compound; space group; method; mean atomic volume [Å3/atom]; expt.
PbGeO3; Pm-3m; GGA-PBE; 11.8; PbGeO3 (R-3): volume 17.08 Å³/atom (293 K, diffraction)